Calculated properties

## PdClF₃ (P1)
r²SCAN+rVV10 results
volume: 17.4 Å³ per atom

## KCu(HSeO3)2Cl (P2/c)
DFT (r2SCAN) results
volume: 14.6 Å³ per atom

## Hf5Rh4Pd (P4/mmm)
DFT (r2SCAN) results
volume: 17.4 Å³ per atom

## Ti₆Mn₅Au (Immm)
DFT (r2SCAN) results
volume: 15.0 Å³ per atom

## ScMgCuZn (F-43m)
DFT (r2SCAN) results
volume: 16.7 Å³ per atom

## Ag2Au8Bi (C2/m)
DFT (r2SCAN) results
volume: 19.4 Å³ per atom

## OsOCl4 (I4/m)
r²SCAN+rVV10 results
volume: 21.6 Å³ per atom

## Sc2Mn2C3 (C2/m)
DFT (r2SCAN) results
volume: 11.7 Å³ per atom

## ScCuAgGa (F-43m)
DFT (r2SCAN) results
volume: 16.1 Å³ per atom

## Heusler Ir₂MnAl (Fm-3m)
DFT (r2SCAN) results
volume: 13.7 Å³ per atom

## HfRh₅As (P4/mmm)
DFT (r2SCAN) results
volume: 15.2 Å³ per atom

## Ca₂ScHfBi₄ (P2/m)
r²SCAN+rVV10 results
volume: 29.6 Å³ per atom

## MgAu₂Zn₆ (C2/m)
DFT (r2SCAN) results
volume: 16.0 Å³ per atom

## CaAgScCl₆ (P-31c)
r²SCAN+rVV10 results
volume: 24.8 Å³ per atom

## NiN₂Se₂ (C2/m)
r²SCAN+rVV10 results
volume: 19.9 Å³ per atom

## Rb₂Rh₃Se₄ (Fmmm)
r²SCAN+rVV10 results
volume: 25.2 Å³ per atom

## SrHCl₃ (P2₁/c)
DFT (r2SCAN) results
volume: 23.9 Å³ per atom

## YIn₃Cl₆ (P2₁/c)
r²SCAN+rVV10 results
volume: 29.8 Å³ per atom

## La₆CoRh (R-3)
DFT (r2SCAN) results
volume: 33.9 Å³ per atom

## KBa2P5O15 (Pc)
DFT (r2SCAN) results
volume: 14.9 Å³ per atom
observed: volume = 14.83 Å³/atom (diffraction)

## CaY3Mg2 (P4/mmm)
DFT (r2SCAN) results
volume: 31.1 Å³ per atom

## YbPdF₄ (I4/mcm)
DFT (r2SCAN) results
volume: 13.6 Å³ per atom

## KDySiSe₄ (P2₁)
r²SCAN+rVV10 results
volume: 27.3 Å³ per atom

## Ti₃Ni₂Si₃ (Cmcm)
DFT (r2SCAN) results
volume: 13.5 Å³ per atom

## AgTi4Se8 (R-3m)
DFT (r2SCAN) results
volume: 23.5 Å³ per atom

## CaB₂S₄ (P2₁/c)
DFT (r2SCAN) results
volume: 17.9 Å³ per atom

## Na₄Au₂AsP (Amm2)
DFT (r2SCAN) results
volume: 21.9 Å³ per atom

## PaCuGeO (P4/nmm)
DFT (r2SCAN) results
volume: 15.3 Å³ per atom

## C₅H₃AgBrNO₃S (C2/c)
r²SCAN+rVV10 results
volume: 12.2 Å³ per atom
observed: volume = 12.77 Å³/atom (296 K, diffraction)

## SrGeO₂S (Cmcm)
DFT (r2SCAN) results
volume: 17.9 Å³ per atom

## Co₂ZnIn₅ (P4₂/m)
DFT (r2SCAN) results
volume: 19.6 Å³ per atom

## Li3DyBi2S6 (C2/m)
DFT (r2SCAN) results
volume: 21.2 Å³ per atom